trigonal CoCu2Pd2 [P3m1], 16 GPa / mBEEF / net magnetic moment μ: 0.46 Bohr magnetons per atom
epsilon-Co3N, +1.5% uniaxial deformation along [0001], cell otherwise fixed / r²SCAN / net magnetic moment μ: 0.94 Bohr magnetons per atom
trigonal Co5Pd [P-3m1], 15 GPa / HSE (remark: doubtful: the run may have ended in a false, metastable or unconverged electronic or spin state) / net magnetic moment μ: 1.67 Bohr magnetons per atom
RbCrSe2 [R3m] / mTASK / net magnetic moment μ: 0.75 Bohr magnetons per atom
tetragonal SrRuO3 [I4/mcm], uniaxially strained by -2% along [001] / mBEEF / net magnetic moment μ: 0.40 Bohr magnetons per atom [experimental value: unstrained SrRuO3 (orthorhombic distorted perovskite (GdFeO3 type), Pnma): saturation moment per atom = 0.28 μB (high-field magnetization)]
Mn2CuGe [P4/mmm] / HSEsol (remark: doubtful: it relaxed to a cell whose proportions differ from the given one's by over 8%) / net magnetic moment μ: 2.11 Bohr magnetons per atom
DyAlO3 [R-3c] / r²SCAN / net magnetic moment μ: 1.00 Bohr magnetons per atom
tetragonal Fe4Ga3 [I4/mmm] / r²SCAN / net magnetic moment μ: 1.41 Bohr magnetons per atom
orthorhombic MnCo2Pb3 [Cmmm], in the unit cell of MnCo2Sn3 / r²SCAN+rVV10 / net magnetic moment μ: 0.99 Bohr magnetons per atom
cubic Pb2MnTeO6 [Fm-3m] / r²SCAN (remark: not the ground state) / net magnetic moment μ: 0.50 Bohr magnetons per atom
tetragonal MnNi2Al3 [P4/mmm] / HSE / net magnetic moment μ: 0.57 Bohr magnetons per atom
tetragonal Cs2NiF5 [P4/mmm], uniaxially strained by -1.2% along [001] / PBEsol+U / net magnetic moment μ: 0.00 Bohr magnetons per atom
trigonal Sr2CoZnO2Se2 [P3m1], uniaxially strained by -1.5% along [11-20] / LDA+U (remark: not the ground state) / net magnetic moment μ: 0.38 Bohr magnetons per atom
Sc2MnNi2Sn [P-3m1], on the lattice of Sc2MnRu2Sn / AM05 / net magnetic moment μ: 0.64 Bohr magnetons per atom
Heusler Co2MnGa [Fm-3m], uniaxially strained by +1.5% along [111] / GGA-PBEsol / net magnetic moment μ: 1.02 Bohr magnetons per atom [experimental value: unstrained Co2MnGa (L21 full Heusler (Cu2MnAl type), Fm-3m): saturation moment per atom = 1.012 μB (magnetometry)]
TiVCo2Sb2 [P-4m2] / MS0 / net magnetic moment μ: 0.17 Bohr magnetons per atom
trigonal BaMoPO6 [P312] / GGA-PBEsol (remark: not the ground state) / net magnetic moment μ: 0.11 Bohr magnetons per atom
CoNi3In4 [Im-3m] / DFT-LDA / net magnetic moment μ: 0.04 Bohr magnetons per atom
hexagonal TaVGe [P-62m] / r²SCAN / net magnetic moment μ: 0.42 Bohr magnetons per atom
cubic MnZrF6 [Fm-3m], biaxial ε_∥ = +1%, (001) plane / GGA-PBEsol / net magnetic moment μ: 0.62 Bohr magnetons per atom
tetragonal AgMn2InTe4 [I-42m], +1.5% biaxial strain parallel to (001), zero out-of-plane strain / GGA-PBEsol / net magnetic moment μ: 0.00 Bohr magnetons per atom
cubic CaV2O4 [Fd-3m] / TASK / net magnetic moment μ: 0.57 Bohr magnetons per atom
hexagonal MnTe [P63mc], in the unit cell of CdTe / r²SCAN / net magnetic moment μ: 2.50 Bohr magnetons per atom
L12 CrPd3, uniaxially strained by -0.5% along [001] / r²SCAN+rVV10 / net magnetic moment μ: 0.00 Bohr magnetons per atom
MnPdNi2 [C2/m] / r²SCAN / net magnetic moment μ: 1.37 Bohr magnetons per atom
cubic Mn3Ir [Pm-3m] / r²SCAN+SOC (remark: doubtful: the cells may be in different spin or electronic states, so their differences needn't come from the stated change) / net magnetic moment μ: 0.98 Bohr magnetons per atom
cubic MnRhPtZn [F-43m] / rSCAN / net magnetic moment μ: 1.14 Bohr magnetons per atom
tetragonal VNi5 [P4/mmm] / r²SCAN / net magnetic moment μ: 0.49 Bohr magnetons per atom
tetragonal Fe2CoSi [I-4m2] / DFT-LDA / net magnetic moment μ: 1.21 Bohr magnetons per atom [experimental value: Fe2CoSi (F-43m): saturation moment per atom = 1.22 μB (polycrystal, 5 K, SQUID magnetometry at 5 T)]
HfV3N2 [Amm2], on the lattice of HfZr3N2 / r²SCAN (remark: doubtful) / net magnetic moment μ: 0.17 Bohr magnetons per atom
rhombohedral Na2MoBr6 [R-3], -4.5% uniaxial deformation along [11-20], cell otherwise fixed / HISS / net magnetic moment μ: 0.22 Bohr magnetons per atom
monoclinic Gd3CsNa2S6 [C2/m] / r²SCAN / net magnetic moment μ: 1.75 Bohr magnetons per atom